| Formula | Space group | System | experiment | Theory | Result |
|---|---|---|---|---|---|
| Y₃CuIn₂Al₃ | P6̄2m | - | - | BLYP | electronic DOS in a window of about ±0.2 eV centered on the Fermi energy 0.473 states/eV per atom |
| Sc₂ZrGaC | P4/mmm | - | - | SCAN+rVV10 | electronic DOS in a window of about ±0.2 eV centered on the Fermi energy 0.375 states/eV per atom |
| Ti₄SnPN₂ | P6̄m2 | - | - | AM05 | electronic DOS in a window of about ±0.2 eV centered on the Fermi energy 0.524 states/eV per atom |
| Pt₂NiRu₅ | I4/mmm | in the unit cell of Co₂NiRu₅ | - | WC | electronic DOS in a window of about ±0.2 eV centered on the Fermi energy 1.165 states/eV per atom |
| Hf₂TaSe₄Te₂ | P3m1 | under uniaxial strain of +1% in the [11̄00] direction | - | rVV10 | electronic DOS in a window of about ±0.2 eV centered on the Fermi energy 0.402 states/eV per atom; E_strain 0.619 meV atom⁻¹; σ (uniaxial, tension positive) 0.791 GPa |
| Fe₂B | C2/m | - | Fe2B (tetragonal CuAl2-type, I4/mcm): ordered moment 1.9 μB (for Fe) | optB86b-vdW+SOC | electronic DOS in a window of about ±0.2 eV centered on the Fermi energy 0.739 states/eV per atom; highest spin moment of any atom 1.969 Bohr magnetons; maximum on-site orbital magnetic moment (absolute value) 0.050 Bohr magnetons |
| SbCu | P63/mmc | - | - | vdW-DF3-opt2 | electronic DOS in a window of about ±0.2 eV centered on the Fermi energy 0.427 states/eV per atom; mean Fermi speed 7.966 10⁵ m/s |
| Pb₂GeSi₂ | R3̄m | - | - | r2SCAN | electronic DOS in a window of about ±0.2 eV centered on the Fermi energy 0.281 states/eV per atom |
| TiTa₂Mo | F4̄3m | - | - | PBEsol | electronic DOS in a window of about ±0.2 eV centered on the Fermi energy 1.456 states/eV per atom; mean Fermi speed 4.673 10⁵ m/s; arithmetic mean of the Voigt and Reuss shear moduli 51.83 GPa; Hill Young's modulus E_H 142.9 GPa; elastic constant C11 271.3 GPa; elastic constant C12 159.0 GPa |
| In₄AlPSb₄ | R3m | - | - | PBEsol | electronic DOS in a window of about ±0.2 eV centered on the Fermi energy 0.041 states/eV per atom |
| ZrPt₂In | Pmmm | - | - | r2SCAN+SOC | electronic DOS in a window of about ±0.2 eV centered on the Fermi energy 0.521 states/eV per atom; mean Fermi speed 4.708 10⁵ m/s |
| Zr₄NiCu | Cmmm | - | - | r2SCAN | electronic DOS in a window of about ±0.2 eV centered on the Fermi energy 0.784 states/eV per atom |
| Sn₅Si₂C | P3m1 | - | - | r2SCAN | electronic DOS in a window of about ±0.2 eV centered on the Fermi energy 0.179 states/eV per atom |
| PtTiCuAl₃ | Pmm2 | - | - | r2SCAN | electronic DOS in a window of about ±0.2 eV centered on the Fermi energy 0.458 states/eV per atom; direction-averaged Drude plasma frequency 3.635 eV; directionally averaged resistivity–mean free path product 16.88 10⁻¹⁶ Ω m² |
| Co₂C | Pnnm | (001) biaxial strain, ε = -0.75% | - | r2SCAN | electronic DOS in a window of about ±0.2 eV centered on the Fermi energy 0.872 states/eV per atom; E_strain 1.408 meV atom⁻¹; half-trace of the in-plane stress tensor (compression negative) -3.501 GPa |
| Cr₃Rh | Pm3̄m | - | - | r2SCAN | electronic DOS in a window of about ±0.2 eV centered on the Fermi energy 1.292 states/eV per atom; mean Fermi speed 3.949 10⁵ m/s |